First-principles data

LaOBr3 (P21) by HSE06 -> calculated energy gap 2.8 eV
Li5Cd2O4 (P2/c) by HSE06 -> cell volume per atom 11 A^3/atom
LiPbSb2 (P-3m1) by r2SCAN -> E_form -0.1 eV/atom
Ca4Ga3Al3O13 (P-43n) by r2SCAN, of the electrons alone, at long wavelengths -> refractive index 1.652, refractive index anisotropy (Δn) 0.000
YGeS (P4/nmm), wavelength: 633, thickness: 10 by r2SCAN, from the optical spectrum -> intraband plasma frequency 5.59 eV
Mg2PdGa3 (Cmcm) by r2SCAN, from the optical spectrum -> intraband plasma frequency 5.56 eV
ZnCN2 (I-4m2) by r2SCAN -> conduction-band effective mass 0.67 m0
Al(SO4)(OH) (C2/c) by r2SCAN+rVV10 -> net magnetic moment μ 0.0 μB per atom
ordered Mg0.25Cd0.75O (Pmn21) by HSE06 -> calculated energy gap 1.9 eV
Ta2NiH2 (I4cm) by r2SCAN -> volumetric mass density 13.94 g cm⁻³, energy relative to competing phases -14 meV per atom, E_coh per atom 5.30 eV/atom, electronic density of states at the Fermi level N(EF) 0.43 per eV per atom
Ti5B4N3 (P-3m1) by PBE -> volumetric mass density 4.95 g cm⁻³, energy relative to competing phases 27 meV per atom, E_coh per atom 6.97 eV/atom, electronic density of states at the Fermi level N(EF) 0.40 per eV per atom
LiPd2Ag2 (R-3m), compare: mixture by PBEsol against the same mixture -> E(compound) − E(competing-phase mixture) in PBEsol 38 meV per atom
CaLaPt2Sb2 (P-3m1) by r2SCAN -> volumetric mass density 8.99 g cm⁻³, energy relative to competing phases 24 meV per atom, E_coh per atom 4.93 eV/atom, electronic density of states at the Fermi level N(EF) 0.41 per eV per atom
La4Si3 (I-43d) by r2SCAN, at 300 K with vibrations -> vibrationally corrected r²SCAN volume at 300 K 29.42 A^3/atom
ZrSiTe (P4/nmm) by r2SCAN -> intrinsic (phonon-limited) resistivity along the easy transport direction at 300 K 13.14 micro-ohm cm
HfO(ClO2)2 (I212121) by r2SCAN -> E_form -1.1 eV/atom
BaAu4Sn12 (Im-3) by a learned potential, quasi-harmonic to first order, on a structure that the potential relaxed and DFT didn't -> average linear thermal expansion coefficient at 300 K (machine-learning potential) 11.5 ppm/°C, average linear CTE (300–1000 K, MLIP) 11.8 ppm/°C, average Grüneisen parameter at 300 K from a machine-learning potential 1.62, (∂P/∂T)_V at 300 K from a machine-learned interatomic potential 2.55 MPa/K, αa(300 K) from a machine-learned interatomic potential 11.5 ppm/°C, MLIP-predicted axial thermal expansion coefficient αb at 300 K 11.5 ppm/°C
MoRuSi (Pnma) by r2SCAN -> √⟨v_F²⟩ 2.36 10⁵ m/s
ordered K0.5Na0.5AsH2 (C2) by r2SCAN+rVV10 -> pressure coefficient of the mean refractive index 45.98 10⁻³ per GPa, highest photoelastic stress coefficient 49.2 per TPa, highest AO figure of merit for longitudinal acoustic waves 112.34 10⁻¹⁵ s³/kg, maximum n⁷p²/(ρv) for Brillouin scattering 788 10⁻⁹ m² s/kg
Ba4SnW2O12 (R-3m) by PBEsol -> E_form -2.6 eV/atom
SrHgCl (P4/nmm) by r2SCAN+rVV10 -> E_form -1.6 eV/atom
Ag2GeO3 (P212121) by r2SCAN -> volumetric mass density 6.50 g cm⁻³, energy relative to competing phases 15 meV per atom, E_coh per atom 4.00 eV/atom
alpha-GeSe (Pnma) by r2SCAN+rVV10 -> DOS effective mass of electrons mde 0.66 m0, effective electron mass mn* in the direction of lowest mass 0.10 m0, largest principal value of the conduction-band effective mass tensor 1.30 m0, vertical energy gap from the conduction band edge to the next band up 1.65 eV, valence-band DOS effective mass 1.32 m0, mh* along the lightest direction 0.70 m0
alpha-ZrNCl (Pmmn) by r2SCAN+D4 (remark: without LO-TO splitting) -> top zone-centre optical mode 659 1/cm; vs measured: ZrNCl (R-3m): highest zone-centre phonon 601 cm⁻¹ (Raman scattering)